## ZnTl2Cl2 (I4/mmm)
r²SCAN results
V/N: 36.6 Å^3/atom

## SrHfO3 (Cmcm), +3% biaxial strain in the (001) plane, other dimensions held
r²SCAN results
static relative permittivity: 68.2
experiment: unstrained SrHfO3 (orthorhombic perovskite, Pnma): static permittivity = 26.2 (300 K, parallel-plate capacitance)

## AsMgPd<sub>2</sub> (#225)
PET-OMAD-S (machine-learned potential) results
softest optical mode frequency at q = 0 (negative if unstable): 79.22 1/cm

## C<sub>4</sub>HfNbSi<sub>2</sub> (#156), (0001) plane strained biaxially by -2.25%, remaining dimensions unchanged
r²SCAN results
softest optical mode frequency at q = 0 (negative if unstable): 35.45 1/cm

## Hf<sub>2</sub>N<sub>3</sub>Y (#139)
PET-MAD-S 1.6 (machine-learned potential) results
V/N: 12.6 Å^3/atom

## N<sub>2</sub>O<sub>3</sub>Zr<sub>3</sub> (#63)
GGA-PBEsol results
static relative permittivity: 19.4

## CoLa<sub>2</sub>Sn (#160)
PET-OMat-S (machine-learned potential) results
softest optical mode frequency at q = 0 (negative if unstable): 81.90 1/cm

## CoMnTe (#216), uniaxial ε_[111] = +3%, ε<sub>⊥</sub> = 0
PET-OMat-S (machine-learned potential) results
remark: without LO-TO splitting
highest optical phonon frequency at Γ: 219 1/cm

## TiGe (P-6m2), on the lattice of SnGe
PET-OMat-S (machine-learned potential) results
softest optical mode frequency at q = 0 (negative if unstable): -46.15 1/cm

## CaTi2O4-type Al<sub>2</sub>MgO<sub>4</sub>
MACE-MPA-0+D3(BJ) (machine-learned potential) results
ΔH<sub>f</sub>: -3.13 eV per atom
experiment: Al2MgO4 (spinel, Fd-3m): formation enthalpy = -549.5 kcal/mol (298.15 K, activity-corrected Al-Mg melt equilibrium)

## La3Al2 (Immm), on the lattice of La3In2
PET-OMat-S (machine-learned potential) results
softest optical mode frequency at q = 0 (negative if unstable): -43.26 1/cm

## RuO2 (P42/mnm), +1% uniaxial strain along [100]
HSE12s results
DOS near E<sub>F</sub> (about ±0.2 eV): 0.128 states/eV per atom
strain-induced change in total energy: 0.497 meV per atom
σ<sub>uniaxial</sub> (tensile > 0): 1.589 GPa

## Ti2GeO6 (P-31m), on the lattice of Ti2SnO6
GGA-PBEsol results
computed band gap: 1.09 eV

## PtNi (R-3m)
HISS results
computed band gap: 0.00 eV
experiment: Pt0.5Ni0.5 (alloy, disordered fcc, Fm-3m): band gap = 0 eV (a metal, no gap)

## As<sub>3</sub>Ga<sub>2</sub>In<sub>4</sub>P<sub>3</sub> (#156), under 4 GPa
OFR2 results
V/N: 23.6 Å^3/atom

## AgGaZr<sub>2</sub> (#123)
LDA (VWN) results
DOS near E<sub>F</sub> (about ±0.2 eV): 0.869 states/eV per atom
Fermi-surface average of v<sub>F</sub>: 3.688 10⁵ m/s

## NiPbZr<sub>2</sub> (#11), fixed Zr<sub>2</sub>NiGe cell
GGA-PBEsol results
computed band gap: 0.00 eV

## B<sub>4</sub>Cr (#71), +0.8% uniaxial strain parallel to [100]
GGA-PBEsol results
softest optical mode frequency at q = 0 (negative if unstable): 399.8 1/cm

## GaZr<sub>3</sub> (#59)
HSE results
computed band gap: 0.00 eV

## InN<sub>3</sub>Sc<sub>2</sub> (#139)
r²SCAN results
a: 3.223 Å
c-axis lattice parameter: 13.75 Å
crystallographic density D<sub>x</sub>: 5.738 g/cm3
⟨d<sub>NN</sub>⟩: 2.237 Å
minimum first-shell distance around N: 2.216 Å
largest N–ligand distance in the first coordination shell: 2.352 Å

## CGeSi<sub>10</sub> (#156), +1.5% (11-20) biaxial strain
r²SCAN results
strain-induced change in total energy: 5.459 meV per atom
average in-plane stress (tensile positive): 3.142 GPa

## Mo<sub>3</sub>Nb (#225)
HSE results
remark: without LO-TO splitting
highest optical phonon frequency at Γ: 260 1/cm

## In<sub>4</sub>NiPd<sub>3</sub> (#229)
DFT-LDA results
DOS near E<sub>F</sub> (about ±0.4 eV): 0.369 states/eV per atom
ΔH<sub>mix</sub> relative to PdIn (Pm-3m) and NiIn (Pm-3m): 20.88 meV per atom

## K2NiF4-type Ca<sub>2</sub>O<sub>4</sub>Si, (100) plane strained biaxially by +2%, remaining dimensions unchanged
BEEF-vdW results
strain-induced change in total energy: 8.431 meV per atom
average in-plane stress (tensile positive): 6.208 GPa